{"compound": "Mo2AsSb", "space_group": "P-6m2", "method": "DFT-PBEsol", "elastic constant C13 [GPa]": 152.2, "elastic constant C33 [GPa]": 350.5, "elastic constant C44 [GPa]": 148.9, "Drude plasma energy (mean over directions) [eV]": 4.678, "Drude plasma energy (in the basal plane) [eV]": 4.465, "Drude plasma energy (along c) [eV]": 5.076}
{"compound": "strontium germanide SrGe4", "space_group": "I4/mmm, #139", "method": "MACE-MPA-0 (machine-learned potential)", "volume [Å³/atom]": 23.3}
{"compound": "intermetallic BiIn2", "space_group": "Fm-3m, #225", "method": "DFT-PBEsol", "lowest optical phonon at the zone centre (negative if imaginary) [cm⁻¹]": 75.71}
{"compound": "chalcopyrite AlGaP2", "method": "DFT (LDA)", "hole mass (harmonic mean over directions) [m_e]": 0.270}
{"compound": "zincblende BeTe", "method": "DFT-PBEsol", "lattice constant a [Å]": 5.612, "density [g/cm³]": 5.134, "mean distance to the nearest neighbour [Å]": 2.430, "shortest distance from Be to its first shell of neighbours [Å]": 2.430, "longest distance from Be to its first shell of neighbours [Å]": 2.430, "observed": "a = 5.626 Å (sphalerite, 298 K), density = 5.09 g/cm³"}
{"compound": "intermetallic MgCd5", "space_group": "P-62m, #189", "method": "LAK", "remark": "doubtful: it includes the strain energy of another functional's geometry", "energy of mixing from Cd and Mg in the P63/mmc structure [meV/atom]": -10.17}
{"compound": "BAl2P2As", "space_group": "I-4m2, #119", "method": "PBE+D3", "mean electron mass [m_e]": 0.34}
{"compound": "wurtzite MgSe", "system": "+1% biaxial strain in the (0001) plane", "method": "PBE0@PBE", "theoretical band gap [eV]": 4.13, "observed": "unstrained MgSe (zincblende, F-43m): band gap = 4.0 eV"}
{"compound": "zinc-blende ZnS", "space_group": "F-43m", "system": "at 12 GPa", "method": "B3LYP", "theoretical smallest direct gap [eV]": 4.215, "observed": "ZnS (cubic, F-43m) at ambient pressure: band gap = 3.68 eV (298 K)"}
{"compound": "calcium beryllium arsenide CaBe2As2", "space_group": "P-3m1, #164", "method": "DFT-PBE", "volume [Å³/atom]": 17.9}
{"compound": "zirconium tin sulfide ZrSnS4", "space_group": "I-4, #82", "method": "DFT-PBEsol", "elastic constant C33 [GPa]": 27.69, "elastic constant C44 [GPa]": 9.19, "Poisson's ratio (Hill average)": 0.269, "longitudinal speed of sound in a polycrystal [km/s]": 2.336, "transverse speed of sound in a polycrystal [km/s]": 1.314, "elastic Debye temperature [K]": 143.6}
{"compound": "C", "space_group": "Fd-3m", "system": "-0.8% biaxial strain in the (001) plane", "method": "PET-OMAD-S (machine-learned potential)", "volume [Å³/atom]": 5.5, "observed": "unstrained C (Fd-3m): volume = 5.67 Å³/atom (283 K, diffraction)"}
{"compound": "intermetallic ScAu2", "space_group": "I4/mmm, #139", "method": "DFT-PBEsol", "bulk modulus [GPa]": 140}
{"compound": "intermetallic TaAgCo2", "space_group": "P4/mmm, #123", "method": "DFT-PBEsol", "volume [Å³/atom]": 13.1}
{"compound": "AlB2N2P", "space_group": "I-4m2, #119", "system": "+1.2% biaxial strain in the (001) plane", "method": "PBEsol on HSE06 bands with spin–orbit coupling", "electron mobility at 300 K (mean over directions) [cm²/(V s)]": 361.7, "electron mobility at 300 K (in the strained plane, on average) [cm²/(V s)]": 475.6, "electron mobility at 300 K (normal to the strained plane) [cm²/(V s)]": 133.8, "hole mobility at 300 K (mean over directions) [cm²/(V s)]": 137.9, "hole mobility at 300 K (in the strained plane, on average) [cm²/(V s)]": 170.5, "hole mobility at 300 K (normal to the strained plane) [cm²/(V s)]": 72.80}
{"compound": "Al2AsP", "space_group": "P-4m2, #115", "method": "DFT-PBEsol", "volume [Å³/atom]": 21.7}